First-principles data

According to GFN1-xTB (tight binding), rock-salt titanium nitride in Fm$\bar{3}$m (+0.5% [001] uniaxial strain) has an average volume per atom of 9.2 Å³/atom. In experiments on unstrained TiN (Fm-3m), the volume is 9.49 Å³/atom (diffraction). At the HSE06 hybrid DFT level, a sheet of HfPbTe2Se2 shows a theoretical E$_g$ of 0.00 eV. At the DFT (PBEsol) level, Ti3Pt3GeSi2 in P-6 shows a ΔH$_f$ of -0.97 eV atom⁻¹. According to PET-OMat-S (machine-learned potential), ordered Mo$_{0.5}$W$_{0.5}$O$_3$ in P4mm (-3.6% [110] uniaxial strain) has a total energy per atom referenced to zero strain of 27.51 meV atom⁻¹ and a σ (uniaxial, tension positive) of -16.72 GPa.